According to r2SCAN+SOC, a neutral vacant Pd site (next to 3 Au, 4 Pd and 5 Pt) in Pt3Pd4Au in #12 (32-atom supercell) has a density of states within about 0.4 eV of the Fermi energy of 1.292 states/eV per atom.
At the LDA level, Ge incorporated on the Bi sublattice in SrBi2O4 in #166 (sublattice concentration 1/8) (remark: doubtful: the moment doesn't fit the electron count, so bands are partly filled on this k-mesh) shows a cell spin magnetic moment of 0.555 Bohr magnetons and a largest local spin magnetic moment μ_spin of 0.053 Bohr magnetons.
According to MACE-MPA-0 (machine-learned potential), NaLuO2 in R-3m has a cell volume per atom of 13 Å3/atom.
At the PBEsol level, Pb incorporated on the Al sublattice in Heusler ZrCo2Al (sublattice concentration 1/8) shows a ΔE_sub of 1.8 eV.
At the HSE06 level, the (001) surface of Ag2ZnF5 in Cmcm (10.6 Å film) shows a work function Φ of 7.5 eV.
At the PBEsol level, the (110) surface of Ta8Nb3 in C2/m (4.4 Å film) shows a surface formation energy of 2.7 J/m2.
At the r2SCAN+SOC level, the (11-20) surface of AuIn2Sn2Sb in R-3m (5.4 Å film) (remark: doubtful: it includes the strain energy of another functional's geometry) shows a surface formation energy of 0.3 J/m2.
According to LDA, the (110) face of Sc5Pt4Sn in #123 (slab thickness = 9.2 Å) has a work function Φ of 3.4 eV.
At the r2SCAN level, Lu4C3 in #220 shows a cell volume per atom of 16 Å3/atom.
According to rVV10, a two-dimensional (2D) nanosheet of ZrS2 in #166 (2 ML) has an ionization energy of 6.6 eV. Experiment gives ZrS2 (P-3m1) an ionisation energy of 6.9 eV (single crystal, (001) face, photoemission threshold).
At the HSE06 level, the (110) face of Sc4Ni2GaGe4 in #12 (slab thickness = 11.4 Å) shows a density of states within about 0.2 eV of the Fermi energy of 0.381 states/eV per atom.
At the DD-RSH-CAM level, ordered Mg0.5Zn0.5S in #156 shows a calculated largest energy gap near the Fermi level of 4.389 eV and a calculated electronic gap between occupied and empty levels of 4.389 eV.
At the r2SCAN level, Nb2Mn3Ge in #194 shows a formation enthalpy of -0.2 eV atom⁻¹.
According to PBEsol+DMFT, P substituting for O in H2MnOCl2 in Pnma (25% P) has a largest paramagnetic-state d-shell local moment at long times of 4.871 Bohr magnetons and a largest instantaneous d-shell moment m_inst of 4.883 Bohr magnetons.
At the HSE06 level, Sb incorporated on the Mg sublattice in MgB2GeO6 in #148 (dopant: Sb, 14.3%) shows a calculated largest energy gap near the Fermi level of 4.487 eV and a calculated electronic gap between occupied and empty levels of 0.000 eV.
At the PBEsol level, MgCu2SiTeS3 in #31 shows a m_e* of 0.21 m_e.
At the r2SCAN level, N incorporated on the C sublattice (site 1 of 2) in Ti5C4O in #166 (sublattice concentration 1/16) shows a ΔE_sub of -1.6 eV.
At the MACE-MPA-0+D3(BJ) (machine-learned potential) level, a sheet of MgV2O2F8 in C2/m (1 layer) shows a cleavage energy E_cl of -0.1 J/m2.
According to LDA, the (100) face of Pd2Ge in #139 (slab thickness = 13.9 Å) has a work function Φ of 5.0 eV.
At the PET-MAD-S 1.6 (machine-learned potential) level, a neutral vacant Ir site (site 1 of 3) in La2Ir4CuGa3 in #115 (30-atom simulation cell, with respect to the elemental phases) shows an E_f of 1.1 eV.
At the r2SCAN level, the (10-10) face of MgNi4Ga3 in #166 (slab thickness = 5.9 Å) shows a density of states within about 0.2 eV of the Fermi energy of 0.573 states/eV per atom.
According to r2SCAN, the (010) face of PtNi3Si4 in #11 (slab thickness = 8.5 Å) has a work function Φ of 4.8 eV.
At the HSE06 level, the (101) face of Rh3Si in #140 (slab thickness = 8.6 Å) shows a calculated band gap of 0.0 eV.
At the PBEsol level, a (10-10) film of CuSe2 (about 10 Å thick, with Te for the outermost Se) shows a density of states within about 0.2 eV of the Fermi energy of 0.506 states/eV per atom.
According to r2SCAN+D3(BJ), a two-dimensional (2D) nanosheet of Sn2TeS6 in #162 (2 ML) has an ionization energy of 6.2 eV.
At the r2SCAN level, N incorporated on the O sublattice (6-fold site) in tetragonal SrTiO3 in #140 (dopant: N, 4.17%) shows a cell spin magnetic moment of 1 Bohr magnetons and a largest local spin magnetic moment μ_spin of 0.463 Bohr magnetons.
At the r2SCAN+rVV10 level, the (11-20) face of FeCoNi2 in #164 (slab thickness = 3.7 Å) shows a net spin moment of 1.7 μB per atom.
At the PET-OMat-S+D3(BJ) (machine-learned potential) level, CuAl2Se3I in #8 shows a bulk modulus B_0 of 43 GPa.
At the HSE06 level, a neutral vacant Ga site (site 2 of 4) in ordered Ga0.5Al0.5As0.875Sb0.125 in #8 (32-atom simulation cell, with respect to the elemental phases) (remark: doubtful: it includes the strain energy of another functional's geometry) shows an E_f of 3.2 eV.
At the r2SCAN level, the (11-20) face of SnSi8C in #160 (slab thickness = 3.8 Å) (remark: doubtful: it includes the strain energy of another functional's geometry) shows a surface formation energy of 0.7 J/m2.
According to r2SCAN, a neutral vacant Ta site (site 1 of 2) in TaWMoP3 in #25 (48-atom supercell) has an avg. 1NN radial relaxation around the defect (+ outward, − inward) of -0.077 Å and a max. displacement of host atoms of 0.100 Å.
At the PBEsol level, neutral interstitial Zr in Zr4CO in #30 (24-atom simulation cell, with respect to the elemental phases) shows an E_f of 4.8 eV.